According to DFT (PBE), trigonal Se (elemental selenium) (P3121, no. 152) (remark: doubtful: it relaxed to a cell whose proportions differ from the given one's by over 8%) has a Debye temperature from elastic constants of 128.1 K. In experiments on it, the Debye temperature is 151 K (trigonal, calorimetric).
According to SevenNet-l3i5 (machine-learned potential), CdZn3SSe3 (R3m) (-2% uniaxial strain along [1-100]) has a strain-induced change in total energy of 1.623 meV atom⁻¹ and a σ_uniaxial (tensile > 0) of -1.060 GPa.
According to PET-OMat-S (machine-learned potential), monoclinic HNiO2 (C2/m, no. 12) (remark: doubtful: this method may have relaxed the cell to another structure than the given one) has an average volume per atom of 8.4 Å^3/atom.
According to GFN1-xTB (tight binding), SnSi7C8 (P3m1) has an average electron effective mass of 0.85 m_0.
At the PET-OMAD-S (machine-learned potential) level, monoclinic InAg7O4 (C2/m, no. 12) (biaxially strained by +0.75% in the (001) plane) shows an average volume per atom of 17.4 Å^3/atom.
At the PET-OMAD-S (machine-learned potential) level, Ga3N2As (I-4m2) (-1.5% biaxial strain in the (100) plane) shows an average volume per atom of 14.3 Å^3/atom.
At the DFT (PBE) level, tetragonal GeBiSbTe4 (I-4m2, no. 119) shows an average volume per atom of 33.2 Å^3/atom.
At the PBE+D3(BJ) level, rhombohedral Sb2Te3 (antimony tritelluride) (R-3m, no. 166) (remark: without LO-TO splitting) shows an ω_max(Γ) of 167 cm^-1. When it is measured, the highest zone-centre phonon is 165 cm⁻¹ (rhombohedral, Raman spectroscopy).
According to DFT (PBE), K2NiF4-type SRO214 has an average volume per atom of 13.9 Å^3/atom. Experiment gives it a volume of 13.60 Å³/atom (diffraction).
According to DFT (LDA), rhombohedral SnSi4C5 (R3m, no. 160) (biaxially strained by +3% in the (0001) plane, cell otherwise fixed) has a calculated lowest direct bandgap of 2.763 eV.
At the rev-vdW-DF2 level, cubic Ga4P (P-43m, no. 215) shows a near-Fermi-level density of states (DOS, window half-width ≈ 0.2 eV) of 0.365 states/eV per atom.
At the DFT (r2SCAN) level, ScAlGeO (R-3m) shows an E_form of -1.65 eV per atom.
At the PBE+U level, monoclinic Gd2AlGe2 (C2/c, no. 15) shows a calculated band gap on the k-point mesh, which may exceed the true gap (0 if below 0.1 eV) of 0.00 eV.
At the MS2 level, tetragonal Tl2Na2PBr (P4mm, no. 99) (remark: doubtful: it includes the strain energy of another functional's geometry) shows an E_form of -0.40 eV per atom.
At the DFT (LDA) level, rhombohedral Pb2TeS (R-3m, no. 166) shows a second-order elastic constant C33 of 76.24 GPa, a second-order elastic constant C44 of 51.10 GPa, a Poisson's ratio from the Hill-averaged bulk and shear moduli of 0.266, a polycrystalline P-wave velocity of 3.430 km/s, a transverse sound velocity vt of the polycrystalline aggregate of 1.938 km/s and a Debye temperature from elastic constants of 209.3 K.
According to LAK, orthorhombic Rh2ZnGe3 (Fmm2, no. 42) (remark: doubtful: it includes the strain energy of another functional's geometry) has an E_form of -0.18 eV per atom.
According to PBE+D3(BJ), trigonal HfSSe (P3m1, no. 156) has a unit-cell parameter a of 3.661 angstrom, a lattice parameter c of 5.935 angstrom, a density of 6.979 g/cc and a mean nearest-neighbor separation of 2.583 angstrom.
At the GLLB-SC level, CdZnSSe (P3m1) (+1.5% biaxial strain in the (11-20) plane) shows a hole effective mass mh* harmonically averaged over directions of 0.406 m_0.
According to DFT (PBEsol), an isolated sheet of MgCdCl4 (uniaxially strained in-plane by +1%, normal to a shortest lattice vector) (remark: without LO-TO splitting) has an ω_max(Γ) of 330 cm^-1.
At the DFT (LDA) level, orthorhombic W3Mo3B2P2 (Amm2, no. 38) (biaxially strained by -1% in the (001) plane) shows an average volume per atom of 12.2 Å^3/atom.
At the MACE-MPA-0 (machine-learned potential) level, double perovskite LiBa2ReO6 (Fm-3m) shows an average volume per atom of 14.0 Å^3/atom.
At the PBE+U level, orthorhombic EuRe2BSi (Cmcm, no. 63) shows a largest on-site spin moment of 6.630 Bohr magnetons.
At the PET-OMAD-S (machine-learned potential) level, hexagonal TaMoN2 (P-6m2, no. 187) (remark: without LO-TO splitting) shows an ω_max(Γ) of 575 cm^-1.
According to hybrid DFT (HSE06), an isolated sheet of WSeTe has a calculated band-gap energy of 1.89 eV.
According to DFT (PBE), rock-salt hafnium monocarbide (Fm-3m, no. 225) (biaxially strained by -1% in the (001) plane) has a lowest optical phonon frequency at Γ (imaginary shown as negative) of 412.0 cm^-1.
According to DFT (PBE), rhombohedral CrMoC2 (R-3m, no. 166) (biaxially strained by -1% in the (0001) plane) has a near-Fermi-level density of states (DOS, window half-width ≈ 0.2 eV) of 0.528 states/eV per atom, a mean carrier speed at the Fermi energy of 3.595 10⁵ m/s, a spin polarization near the Fermi level of 32.68 %, a largest on-site spin moment of 1.823 Bohr magnetons, a strain-induced change in total energy of 3.013 meV atom⁻¹ and an average in-plane stress (σxx + σyy)/2 (tensile > 0) of -4.961 GPa.
According to DFT (r2SCAN), Ca2FeP2O8 (C2/m) has a largest on-site spin moment of 3.670 Bohr magnetons.
According to DFT (PBEsol), hexagonal CuFe (P-6m2, no. 187) (biaxially strained by -3% in the (10-10) plane) has a magnetic moment per atom of 1.16 μB per atom. When unstrained CuFe (alloy, Fm-3m) is measured, the saturation moment per atom is 1.162 μB (0 K, saturation magnetization).
According to DFT (PBE), an isolated sheet of Mo2SSe3 has a calculated band-gap energy of 1.48 eV.
According to DFT (PBEsol), tetragonal CuCoAl2 (P4/mmm, no. 123) has an average volume per atom of 12.0 Å^3/atom.
At the DFT (PBE) level, orthorhombic Ti2TaNbSi2Ge2 (Pmm2, no. 25) (biaxially strained by +2% in the (010) plane) shows a largest Ti–ligand distance in the first coordination shell of 3.073 angstrom and an ε⊥ (normal to the (010) plane) of -1.561 %.
At the PET-OMAD-S (machine-learned potential) level, orthorhombic Ta3Nb3Ga2 (Pmm2, no. 25) shows an average volume per atom of 16.8 Å^3/atom.